CsNiO2 [Cmce, #64]
functional: r²SCAN+U
calculated lowest direct bandgap: 1.66 eV

Y3Au3Bi4 [I-43d, #220]
functional: HSE06
calculated lowest direct bandgap: 0.92 eV

NaSbSe2 [R-3m, #166]
functional: HSE06
calculated lowest direct bandgap: 1.38 eV
calculated Eg^SOC: 1.07 eV
experimental value: NaSbSe2 (Fm-3m): band gap = 1.3 eV (298 K, approximate)

Na2AuP [C2/c]
functional: HSE06
calculated lowest direct bandgap: 1.04 eV
ρ_calc: 4.74 g cm⁻³
energy relative to the most stable decomposition products: -99 meV/atom

thallium monofluoride-I
functional: HSE06
calculated lowest direct bandgap: 3.88 eV

LaCuW2O8 [P-1, #2]
functional: HSE06
calculated lowest direct bandgap: 2.73 eV

GaAl3O6 [P-1, #2]
functional: HSE06
calculated lowest direct bandgap: 5.96 eV
calculated Eg^SOC: 5.78 eV
ρ_calc: 4.27 g cm⁻³
energy relative to the most stable decomposition products: 12 meV/atom
experimental value: GaAl3O6 (alloy, R-3c): band gap = 7.88 eV (film, XPS energy-loss onset)

PrNdW2N6 [P21/m, #11]
functional: r²SCANh
remark: 4f levels left out
calculated lowest direct bandgap: 2.77 eV
calculated Eg^SOC: 2.74 eV

In2GaAlP4 [I-42m, #121]
functional: HSE06
calculated lowest direct bandgap: 2.18 eV
calculated Eg^SOC: 2.15 eV
experimental value: Al0.25Ga0.25In0.5P (alloy, F-43m): band gap = 2.25 eV (disordered alloy, at direct-indirect crossover composition)

AgGaSi2P4 [I-4, #82]
functional: HSE06
calculated lowest direct bandgap: 1.88 eV
calculated Eg^SOC: 1.83 eV

thallous arsenate (Tl3AsO4) [P63, #173]
functional: HSE06
calculated lowest direct bandgap: 3.58 eV

Li4TaH9 [R3, #146]
functional: HSE06
calculated lowest direct bandgap: 4.74 eV